DFT results

At the DFT-PBE level, the (221) surface of BaZn (Pm-3m) shows a workfunction of 2.5 eV. At the r2SCAN+rVV10 level, the (111) surface of ZrRh (Pm-3m) shows a workfunction of 3.4 eV. At the DFT-r2SCAN level, face-centered cubic strontium (1 1 0) shows a workfunction of 2.6 eV. In experiments on Sr (Fm-3m), the work function is 2.59 eV (experimental value quoted from Michaelson's 1977 compilation). According to DFT-PBE, CeRh3 (2 2 1) (Pm-3m) has a workfunction of 3.7 eV.